* LaAgSb$_2$ (space group P4/nmm, #129), at 8 GPa: PET-OMAD-S (machine-learned potential) bulk modulus 96 GPa [expt.: LaAgSb2 (tetragonal ZrCuSiAs-type, P4/nmm): bulk modulus 67.5 GPa (powder, 300 K, synchrotron XRD under pressure)]
* alpha-beryllium oxide, -0.5% biaxial strain in the (0001) plane: GGA-PBEsol bulk modulus 226 GPa [expt.: unstrained BeO (wurtzite, P63mc): bulk modulus 212 GPa (isothermal)]
* GaBAs2 (space group P-4m2), -1.2% uniaxial strain along [110]: GGA-PBEsol bulk modulus 98 GPa
* rock-salt lithium fluoride, at 5 GPa: GGA-PBEsol bulk modulus 95 GPa [expt.: LiF (Fm-3m) at ambient pressure: bulk modulus 66.5 GPa (isothermal, static compression)]
* rock-salt calcium telluride: GGA-PBEsol bulk modulus 41 GPa [expt.: bulk modulus 42 GPa (NaCl type, mean cation polyhedral modulus, equals crystal's by symmetry)]
* barium hydride iodide (BaHI) (space group P4/nmm, #129): PET-OMAD-S (machine-learned potential) bulk modulus 26 GPa
* ZnGeN2 (space group R-3m), -1% biaxial strain in the (0001) plane: GGA-PBEsol bulk modulus 232 GPa
* Na (space group Im-3m): GGA-PBE bulk modulus 8 GPa [expt.: bulk modulus 6.8 GPa (bcc, 298 K)]
* LuScInN$_3$ (space group I4mm, #107): GGA-PBEsol bulk modulus 188 GPa
* cubic gallium phosphide: GGA-PBEsol bulk modulus 85 GPa [expt.: bulk modulus 90 GPa (zincblende, 300 K)]
* MgNi$_2$Sn (space group Fm$\bar{3}$m, #225): PET-OMAD-S (machine-learned potential) bulk modulus 120 GPa
* zinc-blende ZnS (space group F-43m), -0.75% uniaxial strain along [111]: GGA-PBEsol bulk modulus 81 GPa [expt.: unstrained ZnS (zincblende, F-43m): bulk modulus 77.6 GPa]
* CdZnSe$_2$ (space group P$\bar{4}$m2, #115): GGA-PBEsol bulk modulus 58 GPa
* CdHgSeTe (space group P3m1, #156): DFT-LDA bulk modulus 54 GPa
* TiTaNbC$_3$ (space group I4mm, #107): GGA-PBEsol bulk modulus 311 GPa
* MgLu (space group R$\bar{3}$m, #166): PET-OMAD-S (machine-learned potential) bulk modulus 47 GPa
* trigonal WTa2CN2 (space group P3m1): r²SCAN bulk modulus 368 GPa
* TiNiSi (space group F-43m): DFT-LDA bulk modulus 182 GPa
* NiCuAl2 (space group P4/mmm): PET-OMAD-S (machine-learned potential) bulk modulus 137 GPa
* NaLi$_3$Br$_4$ (space group Pm$\bar{3}$m, #221): PET-OMAD-S (machine-learned potential) bulk modulus 28 GPa
* LiLuO$_2$ (space group I4$_1$/amd, #141): GGA-PBEsol bulk modulus 110 GPa
* SiGeO$_4$ (space group I4$_1$md, #109): PET-OMAD-S (machine-learned potential) bulk modulus 253 GPa
* Heusler ScPd$_2$Sn: PET-OMAD-S (machine-learned potential) bulk modulus 128 GPa
* AlB3N4 (space group P-43m), +3.38% shear strain between [110] and [001]: GGA-PBEsol bulk modulus 314 GPa
* B$_2$AsSb (space group P$\bar{4}$m2, #115): GGA-PBEsol bulk modulus 120 GPa
* B2 CdAg: PET-OMAD-S (machine-learned potential) bulk modulus 90 GPa
* CuAu-ordered GaAlN$_2$, +1.6% biaxial strain in the (001) plane: GGA-PBEsol bulk modulus 184 GPa
* rock-salt BaO (space group Fm-3m): PET-OMAD-S (machine-learned potential) bulk modulus 73 GPa [expt.: bulk modulus 75.4 GPa]
* half-Heusler HfNiSi: r²SCAN bulk modulus 167 GPa
* Mo3Ni (space group Pm-3m): GGA-PBEsol bulk modulus 263 GPa
* KAg3Br4 (space group Pm-3m): PET-OMAD-S (machine-learned potential) bulk modulus 42 GPa
* lithium hydride (LiH) (space group Fm$\bar{3}$m, #225), at 20 GPa: PET-OMAD-S (machine-learned potential) bulk modulus 165 GPa [expt.: LiH (NaCl structure, Fm-3m) at ambient pressure: bulk modulus 35.7 GPa]